Simulation summary

cubic calcium metastannate
functional: HSE06
computed minimum direct band gap: 4.498 eV

Ga6PN5 (P31m)
functional: PBEsol
minimum optical phonon frequency ω_min at the Γ point (imaginary modes negative): 120.1 1/cm
direction-averaged optical dielectric constant: 7.073

cubic Cr3HfN4 (Pm-3m)
functional: PBEsol
remark: not the ground state
net magnetic moment μ: 1.0 μB/atom

Cu3Au-type Pt3Ti, biaxial ε_∥ = +1%, (110) plane
functional: r²SCAN
average Fermi velocity: 2.957 10⁵ m/s

LiAsBr4 (C2/m)
functional: PBE+D3(BJ)
computed minimum direct band gap: 2.191 eV

tetragonal MgAlCH (P4/mmm), +1.5% uniaxial strain parallel to [110]
functional: SevenNet-0 (machine-learned potential)
atomic volume: 10 Å3/atom

monoclinic AlGaO3 (Cm)
functional: PBE
crystallographic density D_x: 4.657 g/cm³
⟨d_NN⟩: 1.842 Å
unit cell dimension a: 12.22 Å
b: 3.011 Å
c-axis length: 5.772 Å
cell angle beta (conventional cell): 103.8 °

Ru2Co2PdNi3 (Pmm2)
functional: PBEsol
remark: doubtful
net magnetic moment μ: 0.6 μB/atom

monoclinic AuCl4Ga (C2/m)
functional: PET-MAD-S 1.6 (machine-learned potential)
remark: doubtful: it includes the strain energy of another functional's geometry
heat of formation: -0.8 eV/atom

wurtzite SiGe (P63mc), -2% uniaxial strain along [1-100]
functional: PBE
unit cell dimension a: 3.890 Å
c-axis length: 6.522 Å
crystallographic density D_x: 3.866 g/cm³
⟨d_NN⟩: 2.396 Å
shortest bond length from Si to its first coordination sphere: 2.396 Å
largest Si–ligand distance in the first coordination shell: 2.433 Å

hexagonal FSbW (P-6m2)
functional: rev-vdW-DF2
remark: doubtful
electronic density of states near the Fermi level (within about 0.2 eV): 1.042 states/eV per atom

Li3Fe4SnO8 (P-1)
functional: PBE+U
maximum atom-resolved spin moment: 4.240 Bohr magnetons

trigonal CaCd2P2 (P-3m1), at 6 GPa
functional: PET-OMat-S (machine-learned potential)
atomic volume: 21 Å3/atom
experimental value: CaCd2P2 (P-3m1) at ambient pressure: volume = 22.28 Å³/atom (diffraction)

rhombohedral GeIn2S (R3m)
functional: PBE
remark: without LO-TO splitting
highest optical phonon frequency at Γ: 219 1/cm

monoclinic Cl4PbSn (P2/m)
functional: rev-vdW-DF2
⟨d_NN⟩ (Cl site, 3-fold coordination): 2.900 Å

Mo2SSe2Te (P3m1), at 8 GPa
functional: PBE+D3(BJ)
remark: doubtful: the gap is so narrow that the bands may be crossed or inverted
computed minimum direct band gap: 1.051 eV

orthorhombic GeO4Ti (Cmmm)
functional: PBEsol
crystallographic density D_x: 5.121 g/cm³
⟨d_NN⟩: 1.916 Å
unit cell dimension a: 6.409 Å
b: 6.440 Å
c-axis length: 2.899 Å
⟨d_NN⟩ (Ti site, 6-fold coordination): 1.951 Å

AgSbSeTe (P3m1), -1% biaxial strain in the (0001) plane
functional: HSE06@PBE
remark: doubtful
computed minimum direct band gap: 0.795 eV

orthorhombic strontium tin oxide (Imma), +1.6% uniaxial strain parallel to [100]
functional: rigid-ion Morse (force field)
strain energy E_s: 2.377 meV per atom
uniaxial stress (tension positive): 3.539 GPa

Bi2S3, sheet, -2% biaxial strain in its plane
functional: r²SCAN
computed minimum direct band gap: 2.017 eV

trigonal tellurium
functional: PBEsol
unit cell dimension a: 4.313 Å
c-axis length: 5.964 Å
crystallographic density D_x: 6.615 g/cm³
⟨d_NN⟩: 2.912 Å
experimental value: a = 4.45, c = 5.9 Å (hexagonal), density = 6.25 g/cm³ (hexagonal-rhombohedral)

tetragonal O2SnZn (P4mm), at 6 GPa
functional: PBE+D3(BJ)
atomic volume: 14 Å3/atom

orthorhombic Au4GeP4Pb (Amm2), biaxial ε_∥ = +2.25%, (010) plane
functional: PBE
largest P–ligand distance in the first coordination shell: 2.415 Å
lattice strain Δd/d_0 of the (010) planes: -1.454 %

monoclinic CdO6Sn5 (Cm)
functional: vdW-DF
m_e*: 0.45 m_e

hexagonal ReS2Se2W (P-6m2)
functional: PBE+D3(BJ)
electronic density of states near the Fermi level (within about 0.2 eV): 0.427 states/eV per atom
spin polarization near E_F: 11.93 %
maximum atom-resolved spin moment: 0.410 Bohr magnetons

cubic OPb3Si (Pm-3m)
functional: SevenNet-l3i5 (machine-learned potential)
remark: without LO-TO splitting
highest optical phonon frequency at Γ: 74 1/cm

tetragonal Mg2N4SiSn (I-4), uniaxially strained by +1.5% along [100], zero transverse strain
functional: HSE06@PBE
computed bandgap: 3.4 eV

tetragonal CHfNW (P4/mmm)
functional: optB88-vdW
electronic density of states near the Fermi level (within about 0.2 eV): 0.521 states/eV per atom
average Fermi velocity: 6.195 10⁵ m/s

trigonal BGaSb2 (P3m1)
functional: WC
electronic density of states near the Fermi level (within about 0.2 eV): 0.113 states/eV per atom

GeSiO4 (P21/c)
functional: PBEsol
atomic volume: 8 Å3/atom

orthorhombic BaCaO6Ti2 (Imm2), biaxial ε_∥ = +2%, (100) plane
functional: B3LYP
computed bandgap: 4.1 eV

CdZnF4 (Cmmm), -1% uniaxial strain along [100]
functional: PBEsol
remark: without LO-TO splitting
highest optical phonon frequency at Γ: 490 1/cm